{"compound": "Li2MgPdO4", "space_group": "P2/m, #10", "method": "DFT-r2SCAN", "computed minimum direct band gap [eV]": 1.35}
{"compound": "MnPaBr6", "space_group": "R-3, #148", "method": "DFT-HSE06", "computed minimum direct band gap [eV]": 3.16}
{"compound": "CaFe2O(BO3)2", "space_group": "R32, #155", "method": "DFT-HSE06", "computed minimum direct band gap [eV]": 4.50}
{"compound": "huntite-type YAl3(BO3)4", "method": "DFT-HSE06", "computed minimum direct band gap [eV]": 7.42, "computed fundamental gap including spin–orbit effects [eV]": 7.36, "expt.": "optical gap = 7.5 eV (ultraviolet transmission cutoff), optical gap = 7.29 eV (vacuum-ultraviolet transmission cutoff)"}
{"compound": "Ra2PbHfO6", "space_group": "Fm-3m, #225", "method": "DFT-r2SCAN", "computed minimum direct band gap [eV]": 2.50, "computed fundamental gap including spin–orbit effects [eV]": 2.51}
{"compound": "BaTe3", "space_group": "P-42_1m, #113", "method": "GW (G₀W₀@r2SCAN)", "computed minimum direct band gap [eV]": 1.74, "QP renormalization factor Z_VBM": 0.76, "Z_CBM": 0.77, "computed fundamental gap including spin–orbit effects [eV]": 1.56, "computed smallest direct gap including spin–orbit coupling (SOC) [eV]": 1.56}
{"compound": "Ca5(PO4)3F", "space_group": "P6_3/m, #176", "method": "DFT-HSE06", "computed minimum direct band gap [eV]": 7.53, "computed fundamental gap including spin–orbit effects [eV]": 7.48}
{"compound": "C6H2Cl3OTl", "space_group": "C2/c, #15", "method": "DFT-HSE06", "computed minimum direct band gap [eV]": 3.40, "computed fundamental gap including spin–orbit effects [eV]": 3.16, "computed smallest direct gap including spin–orbit coupling (SOC) [eV]": 3.20}